Computed values

At the DFT-HSE06 level, InSbSe2Te in R3m (at the lattice parameters of BiSbSe2Te) shows a calculated energy band gap of 0.78 eV.
At the HSE06@PBE level, a sheet of Al4Se3S shows a calculated energy band gap of 2.70 eV.
At the HSE06@PBE level, silicon dioxide (SiO2) in P1 shows a calculated energy band gap of 7.54 eV. As measured, SiO2 (quartz, P3121) has a band gap of 9.0 eV (approximate).
At the optB88-vdW level, Bi2Zn3S2Cl8 in C2/m shows a calculated energy band gap of 2.53 eV.
At the r²SCAN+D3(BJ) level, GeHg2SnO5 in P3m1 shows a calculated energy band gap of 0.00 eV.
According to DFT-r2SCAN, beta-silicon nitride has a calculated energy band gap of 4.90 eV. Measurements on Si3N4 (amorphous) find a band gap of 5.0 eV (approximate value).
According to DFT-PBE, Nb3TiC2N2 in P-6m2 has a calculated energy band gap of 0.00 eV.
According to HSE06@PBE, gallium aluminum nitride (GaAlN2) in P3m1 has a calculated energy band gap of 3.88 eV.
According to DFT-r2SCAN, PtNiCu2 in Cm has a calculated energy band gap of 0.00 eV.
At the DFT-PBEsol level, sodium bismuth sulfide (NaBiS2) in R-3m (+0.75% equibiaxial strain in (0001)) shows a calculated energy band gap of 1.30 eV. As measured, NaBiS2 (alloy, Fm-3m) has a band gap of 1.4 eV (nanostructure, optical absorption).
According to GW (G0W0@PBE), cubic barium chloride in Fm-3m (+0.5% [001] uniaxial strain) has a calculated energy band gap of 7.78 eV.
At the HSE06@PBE level, InAl2PAs2 in I-4m2 (at 0.5 GPa) shows a calculated energy band gap of 2.02 eV.
At the mBJ level, LaYIn2O6 in P3m1 (at 9 GPa) shows a calculated energy band gap of 3.31 eV.
At the SCAN level, LiAlO2 in C2/m (on the lattice of LiCrO2) shows a calculated energy band gap of 6.31 eV.
According to HSEsol, magnesium cadmium oxide (Mg3CdO4) in Pm-3m (at the lattice parameters of Mg3ZnO4) has a calculated energy band gap of 2.96 eV.
According to HSE03, SnGeSb2Te5 in Cm has a calculated energy band gap of 0.00 eV.
According to DFT-HSE06, B1 aluminum nitride has a calculated energy band gap of 5.75 eV. Measurements on AlN (adamantine, P63mc) find a band gap of 6.2 eV (300 K).
At the r²SCAN+D3(BJ) level, Zr2CS2 in I4/mmm shows a calculated energy band gap of 0.00 eV.
At the DFT-HSE06 level, AgVO3 in Fd-3m (on the lattice of AgTaO3) shows a calculated energy band gap of 1.87 eV.
According to B3LYP, 3C-silicon carbide (applied [001]–[110] shear of +3.6%) has a calculated energy band gap of 2.80 eV. Measurements on unstrained SiC (β (cubic, diamond-type), F-43m) find a band gap of 2.2 eV.
At the HSE06@PBE level, Ge2SSe in Pmn21 (-1.2% equibiaxial strain in (010)) shows a calculated energy band gap of 1.02 eV. Experimentally, unstrained Ge2SSe (alloy, Pnma) has a band gap of 1.38 eV (polarised absorption and photoreflectance).
At the mBJ level, tetragonal PbTiO3 in P4mm (+2% biaxial strain in the (110) plane, other dimensions held) shows a calculated energy band gap of 2.46 eV.
According to GW (G0W0@PBEsol), potassium lanthanum titanium oxide (KLaTi2O6) in Fm-3m has a calculated energy band gap of 3.27 eV.
At the DFT-PBE level, Mn7NaO7F in P3m1 (-0.8% [0001] uniaxial strain) (remark: not the ground state) shows a calculated energy band gap of 0.00 eV.